Calculated properties

| Crystal | Space group | Case | Theory | Remark | Result | experiment |
|---|---|---|---|---|---|---|
| L21 TiCo₂Al | - | - | MVS | - | density of states within about 0.4 eV of the Fermi energy 0.438 states/eV per atom; spin polarisation near the Fermi level 55.19 %; maximum site-projected spin moment 0.761 μB | ordered moment = 0.35 μB (for Co) |
| Zr₃AlN | Cmcm | substitutional Pb on the Zr site (Pb_Zr) (14-fold site), 16.7% Pb doping | r2SCAN+rVV10 | - | density of states within about 0.4 eV of the Fermi energy 0.547 states/eV per atom | - |
| HfTi₅N₅ | P1̄ | - | PBEsol | - | density of states within about 0.4 eV of the Fermi energy 0.464 states/eV per atom | - |
| Ca₂Pd₃Sb₄ | I4/mmm | neutral vacancy on the Pd sublattice (V_Pd) (site 2 of 3), supercell of 36 atoms | r2SCAN | - | density of states within about 0.4 eV of the Fermi energy 0.382 states/eV per atom | - |
| Ag4Au4Sn | Imm2 | - | vdW-DF2 | - | density of states within about 0.4 eV of the Fermi energy 0.309 states/eV per atom; formation energy referenced to the I4/mmm phases of Au₈Sn and Ag₈Sn -44.31 meV per atom | - |
| Ti6Bi2As | P31m | neutral As-on-Bi antisite, 27-atom cell | WC | - | density of states within about 0.4 eV of the Fermi energy 0.980 states/eV per atom | - |
| Bi2Te3-type indium(III) telluride | - | substitutional Ta on the In site (Ta_In), 12.5% Ta doping | SCAN | - | density of states within about 0.4 eV of the Fermi energy 0.268 states/eV per atom | - |
| WC-type molybdenum mononitride | P6̄m2 | - | LDA | - | density of states within about 0.4 eV of the Fermi energy 0.564 states/eV per atom | - |
| MnCo₄ | P1̄ | - | BEEF-vdW | - | density of states within about 0.4 eV of the Fermi energy 1.281 states/eV per atom; spin polarisation near the Fermi level -39.06 %; maximum site-projected spin moment 2.671 μB | - |
| Cu | C2/m | - | BEEF-vdW | - | density of states within about 0.4 eV of the Fermi energy 0.280 states/eV per atom | - |
| Sn5Ge7 | P2 | - | vdW-DF-cx | - | density of states within about 0.4 eV of the Fermi energy 0.096 states/eV per atom | - |
| Au₄In₃Sn₃Sb₂ | Cm | neutral Sn antisite on the Au site (Sn_Au) (next to 5 In and 3 Sb), supercell of 36 atoms | r2SCAN | - | density of states within about 0.4 eV of the Fermi energy 0.403 states/eV per atom | - |
| Ti₈C₄N₃O | R3̄m | - | PBEsol | - | density of states within about 0.4 eV of the Fermi energy 0.329 states/eV per atom | - |
| Be₁₇Zr₂ | R3̄m | neutral vacancy on the Be sublattice (V_Be) (12-fold site), supercell of 38 atoms | v2-sregTM | - | density of states within about 0.4 eV of the Fermi energy 0.193 states/eV per atom | - |
| B2 VRu | Pm3̄m | substitutional Re on the vanadium site (Re_V), 1 out of 16 | PBEsol | - | density of states within about 0.4 eV of the Fermi energy 1.291 states/eV per atom | - |
| La2BiO2 | I4/mmm | Fe substituting for Bi, 20% Fe | HSE06 | - | density of states within about 0.4 eV of the Fermi energy 0.133 states/eV per atom; spin polarisation near the Fermi level -1.41 %; net spin magnetic moment per cell 2.186 μB; maximum site-projected spin moment 3.332 μB | - |
| ZrTe | P-6m2 | I substituting for Te, 1 in 18 | r2SCAN | - | density of states within about 0.4 eV of the Fermi energy 0.332 states/eV per atom | - |
| RuO₂ (ruthenium dioxide) | Pa3̄ | - | vdW-DF-cx | - | density of states within about 0.4 eV of the Fermi energy 0.549 states/eV per atom | - |
| VMoO₅ (vanadyl molybdate) | P4/n | substitutional Te on the Mo site (Te_Mo), 1 out of 4 | LDA | - | density of states within about 0.4 eV of the Fermi energy 0.241 states/eV per atom; net spin magnetic moment per cell 0.001 μB; maximum site-projected spin moment 0.000 μB | - |
| Ir₅Rh₃ | Cmmm | substitutional Pt on the Rh site (Pt_Rh) (next to 10 Ir and 2 Rh), 1 out of 12 | SG4 | - | density of states within about 0.4 eV of the Fermi energy 1.116 states/eV per atom | - |
| MnMoP₂ | P6₃/mmc | neutral vacancy on the P sublattice (V_P), supercell of 32 atoms | HSE12s | - | density of states within about 0.4 eV of the Fermi energy 0.401 states/eV per atom; spin polarisation near the Fermi level -52.55 %; net spin magnetic moment per cell 25.46 μB; maximum site-projected spin moment 3.537 μB | - |
| SrAgAl3Ga3 | P4mm | - | r2SCAN | - | density of states within about 0.4 eV of the Fermi energy 0.250 states/eV per atom; formation energy referenced to the P4/mmm phases of SrAgAl₆ and SrAgGa₆ -26.90 meV per atom | - |
| MgSbAs | Cmc21 | - | PBEsol | - | density of states within about 0.4 eV of the Fermi energy 0.192 states/eV per atom; formation energy referenced to the Cmce phases of MgSb₂ and MgAs₂ 13.43 meV per atom | - |
| ZrNbTe₄ | P3̄m1 | - | r2SCAN | - | density of states within about 0.4 eV of the Fermi energy 0.460 states/eV per atom | - |
| BaCuGe₃ | I4mm | substitutional K on the Ba site (K_Ba), 1 out of 5 | PBEsol | - | density of states within about 0.4 eV of the Fermi energy 0.269 states/eV per atom | - |
| Zr₃AlC₂ MAX phase | - | substitutional Pb on the Zr site (Pb_Zr) (6-fold site), 1 out of 18 | r2SCAN-L | - | density of states within about 0.4 eV of the Fermi energy 0.350 states/eV per atom | - |
| Mn₇PdN₂ | P4/mmm | substitutional O on the N site (O_N), 1 out of 8 | AM05 | doubtful | density of states within about 0.4 eV of the Fermi energy 1.006 states/eV per atom; spin polarisation near the Fermi level -17.51 %; net spin magnetic moment per cell 26.48 μB; maximum site-projected spin moment 3.155 μB | - |
| Hf3Zr4TiN8 | P3m1 | - | OFR2 | - | density of states within about 0.4 eV of the Fermi energy 0.279 states/eV per atom | - |
| Ni₈AgCu₄Sn₃ | Pmmm | substitutional Ga on the Ni site (Ga_Ni) (next to 2 Ag, 4 Cu, 4 Ni and 2 Sn), 1 out of 16 | AM05 | - | density of states within about 0.4 eV of the Fermi energy 0.501 states/eV per atom | - |
| La₄Te₇ | Cmm2 | neutral vacancy on the Te sublattice (V_Te) (6-fold site), supercell of 33 atoms | PBEsol | doubtful: it relaxed to a cell whose proportions differ from the given one's by over 8% | density of states within about 0.4 eV of the Fermi energy 0.202 states/eV per atom | - |
| A15 V₃Ir | - | - | r2SCAN+rVV10 | - | density of states within about 0.4 eV of the Fermi energy 0.719 states/eV per atom | - |
| magnetite (iron(II,III) oxide) | Fd3̄m | - | PBEsol+SOC | - | density of states within about 0.4 eV of the Fermi energy 1.092 states/eV per atom; maximum site-projected spin moment 3.752 μB; largest absolute orbital contribution to an atom's magnetic moment 0.057 μB | ordered moment = 3.6 μB (single crystal, for Fe, 298 K, B (octahedral) site, possibly 1.2% Ti, room temperature uncertain) |